DFT results

| Crystal | System | measured | Functional | Remark | Calculated widest gap near the Fermi level [eV] |
|---|---|---|---|---|---|
| alpha-Li₂O | point defect Si_O, 1 in 16 | undoped Li2O (Fm-3m): band gap = 8.0 eV | PBEsol+SOC | doubtful | 1.903 |